Simulation summary

rVV10 predicts that hexagonal ZrVS2Se2 in P-6m2 has a magnetic moment of 0.2 μB per atom.

MS1 predicts that tetragonal MnRu2In3 in P4/mmm has a magnetic moment of 0.6 μB per atom.

HSEsol predicts that trigonal Ir2CoPdSi2 in P3m1 (-3% (0001) biaxial strain, out-of-plane dimension fixed) has a magnetic moment of 0.3 μB per atom.

HSE12s predicts that inverse Heusler Fe2CoSi (+3% (001) biaxial strain, out-of-plane dimension fixed) (remark: doubtful: the run may have ended in a false, metastable or unconverged electronic or spin state) has a magnetic moment of 1.9 μB per atom. In the lab, unstrained Fe2CoSi (inverse Heusler Xa (Hg2CuTi type), F-43m) shows a saturation moment per atom of 1.248 μB.

TM gives BaSrNiVO6 in F-43m a magnetic moment of 0.1 μB per atom.

HSE06 gives Ti4CoHg3 in P4/mmm a magnetic moment of 0.7 μB per atom.

rev-vdW-DF2 gives orthorhombic manganese ditelluride in Cmce (+1.6% (001) biaxial strain, out-of-plane dimension fixed) a magnetic moment of 1.0 μB per atom.

PBEsol gives tetragonal VCu8 in I4/mmm (remark: not the ground state) a magnetic moment of 0.3 μB per atom.

PBEsol gives orthorhombic Nb2RuIrO8 in Imm2 (+1.5% (001) biaxial strain) a magnetic moment of 0.1 μB per atom.

HSE06 gives orthorhombic MnPt2Al in Cmmm (remark: not the ground state) a magnetic moment of 1.1 μB per atom.

r2SCAN+rVV10 predicts that tetragonal Ba5Mn5O13 in P4/m (cell parameters taken from Sr5Mn5O13) has a magnetic moment of 0.8 μB per atom.

BEEF-vdW predicts that Mn2FeCoP4 in I-4 has a magnetic moment of 0.3 μB per atom.